At the DFT (r2SCAN) level, MgZnSn2O6 (R3) shows a theoretical band-gap energy of 2.72 eV.

At the hybrid DFT (HSE06) level, Ag2Ta4O11 (R-3c) shows a theoretical band-gap energy of 4.15 eV. In the lab, it shows a band gap of 3.9 eV (powder).

According to hybrid DFT (HSE06), Sn8Ge15VO48 (P1) has a theoretical band-gap energy of 2.19 eV.

At the DD-RSH-CAM with spin-orbit coupling level, Ag2BeGeS4 (I-4) shows a theoretical band-gap energy of 3.16 eV.

According to hybrid DFT (HSE06), PbSn3Te4 (Pm-3m) (remark: without spin-orbit coupling) has a theoretical band-gap energy of 0.21 eV.

According to hybrid DFT (HSE06), InRhO3 (P21/c) has a theoretical band-gap energy of 2.88 eV.

At the r2SCAN+rVV10 level, Na3Mg2SbS6 (C2/m) shows a theoretical band-gap energy of 1.42 eV.

According to DFT (r2SCAN), HfMnSi2 (Pbam) has a theoretical band-gap energy of 0.00 eV.

At the DD-RSH-CAM with spin-orbit coupling level, CBrF3 (Cmc21) shows a theoretical band-gap energy of 9.42 eV.

At the evGW0 level, Ca3SnSe4 (P4/mmm) shows a theoretical band-gap energy of 0.95 eV.

At the hybrid DFT (HSE06) level, monoclinic Sc2O3 shows a theoretical band-gap energy of 5.23 eV. Experiment gives Sc2O3 (cubic, Ia-3) a band gap of 6.0 eV.

According to hybrid DFT (HSE06), tetragonal Sr2MgWO6 has a theoretical band-gap energy of 4.56 eV. When it is measured, the optical gap is 3.6 eV (at room temperature, from the onset of optical absorption).

At the r2SCAN+U level, Sr15Cu8ScO24 (C2) shows a theoretical band-gap energy of 0.93 eV.

According to r2SCAN+U, CsFeF3 (C2/c) has a theoretical band-gap energy of 3.35 eV.

According to hybrid DFT (HSE06), K3Nb2S11 (C2/c) has a theoretical band-gap energy of 2.32 eV.

According to DFT (r2SCAN), Pt15RuSe16 (Fmmm) has a theoretical band-gap energy of 0.16 eV.